DFT results

At the HSE06+D3(BJ) level, SbAsF6 [Pm] (shear strain of +5.4% between the [100] and [010] directions) shows a calculated direct band gap of 6.347 eV. According to r2SCAN, HfTi3O8 [I4/mmm] has a density of 6.486 g/cm3, a mean NN distance of 2.097 angstrom, an a-axis length of 4.868 angstrom, a cell parameter along the c axis of 9.727 angstrom and an average nearest-neighbor distance at the 8-coordinate Ti site of 2.094 angstrom. At the PBE level, InCu2Sb [P-6m2] shows an enthalpy of formation of -0.02 eV atom⁻¹. At the MACE-MPA-0 (machine-learned potential) level, Ni2AuSn [F-43m] shows a min. optical phonon freq. at Γ (imag. as negative) of 99.29 cm-1. According to r2SCAN, AuAg2Bi2 [Cmce] has a density of states within about 0.2 eV of the Fermi energy of 0.418 states/eV per atom. According to mBJ, aluminium arsenide (AlAs) (shear strain of +4.5% between the [001] and [110] directions) has a harmonic average of the effective mass of holes over crystal directions of 0.306 m_e. At the LDA level, PbSnS2 [R-3m] (remark: doubtful: it includes the strain energy of another functional's geometry) shows a relative energy E_rel (reference: C2/m structure) of 1.22 meV per atom. According to r2SCAN, Y4Se3 [R-3m] has a B0 of 71 GPa. At the vdW-DF-cx level, B1 rubidium hydride (+0.75% isotropic strain within the (001) plane) (remark: without LO-TO splitting) shows a highest phonon wavenumber at q = 0 (without LO–TO splitting) of 441 cm-1. At the PBEsol level, stannic oxide (SnO2) [P6_222] shows a calculated direct band gap of 1.852 eV. Experimentally, SnO2 (P42/mnm) has a band gap of 3.5 eV (approximate). According to PBE, W2MoSi6 [C222] ((001) biaxial strain, ε∥ = +1%, ε⊥ = 0) has a strain energy of 4.154 meV per atom and an average of the two in-plane principal stresses (tension taken as positive) of 4.669 GPa. According to PBEsol, CsRbCa2I6 [P4/mmm] has a density of 3.915 g/cm3, a mean NN distance of 3.290 angstrom, an a-axis length of 6.080 angstrom, a cell parameter along the c axis of 12.16 angstrom and an average nearest-neighbor distance at the 6-coordinate Ca site of 3.040 angstrom. According to r2SCAN+rVV10, HfTa2NbC4 [Cm] (-0.75% isotropic strain within the (001) plane) has a density of states within about 0.2 eV of the Fermi energy of 0.289 states/eV per atom. According to PBE+D3(BJ), Ga2TeSe [P-6m2] (+1.6% uniaxial strain along [1-100]) has a min. optical phonon freq. at Γ (imag. as negative) of 19.26 cm-1. At the PBEsol level, rutile titania [P4_2/mnm] (remark: doubtful) shows an ε(0) of 446.1. In the lab, TiO2 (P42/mnm) shows a static permittivity of 173 (rutile, single crystal, along the principal crystal axis). According to r2SCAN, CdSnO2 [P21/m] has a CBM effective mass of 0.41 m_e. At the PBE level, Si2GeSn [P-4m2] shows a calculated band-gap energy of 0.19 eV. At the PBE level, BaBe3O4 [P-62c] (remark: doubtful) shows a harmonic average of the effective mass of holes over crystal directions of 1.764 m_e. According to SCAN, C14 Laves phase ZrRu2 has an average volume per atom of 16.2 Å3/atom. Measurements on it find a volume of 16.23 Å³/atom (diffraction). According to LAK, AgAl [R-3m] (remark: doubtful) has a mean magnitude of the group velocity on the Fermi surface of 10.04 10⁵ m/s. According to PBE+D3(BJ), bismuth(I) iodide (BiI) [F-43m] has a density of states within about 0.2 eV of the Fermi energy of 1.221 states/eV per atom, a mean magnitude of the group velocity on the Fermi surface of 3.570 10⁵ m/s and a relative energy E_rel (reference: C2/m structure) of 931.1 meV per atom. At the r2SCAN level, skutterudite iridium triantimonide shows a B0 of 108 GPa. In experiments on IrSb3 (Im-3), the bulk modulus is 105 GPa (skutterudite, powder, 298 K, Birch fit below 10 GPa, B0' fixed at 6, high-pressure XRD). At the PBEsol level, Ag2Cd [I4/mmm] (remark: doubtful) shows a mean magnitude of the group velocity on the Fermi surface of 14.00 10⁵ m/s. According to PBEsol, Al3GaSb2As2 [Cmm2] (+2.4% biaxial strain in the (001) plane) has a harmonic average of the effective mass of holes over crystal directions of 0.103 m_e, a strain energy of 8.125 meV per atom and an average of the two in-plane principal stresses (tension taken as positive) of 2.062 GPa. At the HSE06@PBE level, high-temperature clinoenstatite (MgSiO3) [C2/c] (+1.5% biaxial strain in the (001) plane) shows a calculated band-gap energy of 6.26 eV. When unstrained MgSiO3 (enstatite, Pbca) is measured, the band gap is 8.8 eV (300 K, normal-incidence specular reflectance). According to LDA, MnAgAl2 [P4/mmm] has a net spin moment of 0.48 μB/atom. At the PBEsol level, Mg2GeZnO4 [P4mm] shows an average volume per atom of 11.2 Å3/atom. At the PBE level, TaNbSe3 [P2_1/m] (under 4 GPa pressure) shows a density of states within about 0.2 eV of the Fermi energy of 0.412 states/eV per atom. According to PET-OMAD-S (machine-learned potential), Mg5ZnO6 [C2/m] (-1.2% isotropic strain within the (001) plane) has an average volume per atom of 9.3 Å3/atom. According to r2SCAN+rVV10, wolframite nickel(II) tungstate (remark: not the ground state) has a max. atomic spin moment ms of 1.646 μB. When it is measured, the ordered moment is 2.25 μB (for Ni, by neutron diffraction, on a single crystal). According to r2SCAN, CdHgAsBr [R3m] has an average volume per atom of 31.7 Å3/atom. At the LDA level, Cu3Sc2AlO6 [C2/m] shows a calculated band-gap energy of 2.13 eV.